Simulation summary

Calculations on LiCr(BF4)F2 [P-1] with r2SCAN+U yield a heat of formation of -2.94 eV/atom.
Calculations on tetragonal Mn2MgF6 [P42/mnm] with r2SCAN+U yield a heat of formation of -3.25 eV/atom.
With r2SCAN+U, we obtain for monoclinic Mn9O10 [P2] a heat of formation of -1.86 eV/atom.
With r²SCAN, we obtain for trigonal CdMg4BaP4 [P-3m1] a heat of formation of -0.82 eV/atom.
Calculations on Li10Be2O7 [P-1] with PBE yield a heat of formation of -1.99 eV/atom.
Calculations on LiBaSi2BO7 [C2] with r²SCAN yield a heat of formation of -2.97 eV/atom.
With HSE06+D3, we obtain for monoclinic Nb2O3I4 [C2] a heat of formation of -1.47 eV/atom.
Calculations on Ra2OI2 [Cm] with r2SCAN+rVV10 yield a heat of formation of -2.29 eV/atom.
With r2SCAN+rVV10, we obtain for K2AuBi [Cmcm] a heat of formation of -0.49 eV/atom.
With r²SCAN, we obtain for orthorhombic LuSO5H [Pnma] a heat of formation of -2.23 eV/atom.
With PBE, we obtain for monoclinic Cs2SiTe3 [C2/m] a heat of formation of -0.68 eV/atom.
Calculations on tetragonal calcium titanate perovskite with r²SCAN yield a heat of formation of -3.43 eV/atom. Measurements on CaTiO3 (Pnma) find a formation enthalpy of -3.442 eV/atom (298 K, Kubaschewski's thermochemical tables).
With r²SCAN, we obtain for tetragonal Pd2GdSi2 [I4/mmm] a heat of formation of -0.95 eV/atom.
With PBEsol, we obtain for hexagonal PtRh2 [P63/mcm] a heat of formation of 0.01 eV/atom.
Calculations on CoNiBe2 [P4/mmm] with r²SCAN yield a heat of formation of -0.35 eV/atom.
Calculations on MgBeSi2N4 [Pc] with r²SCAN yield a heat of formation of -1.34 eV/atom.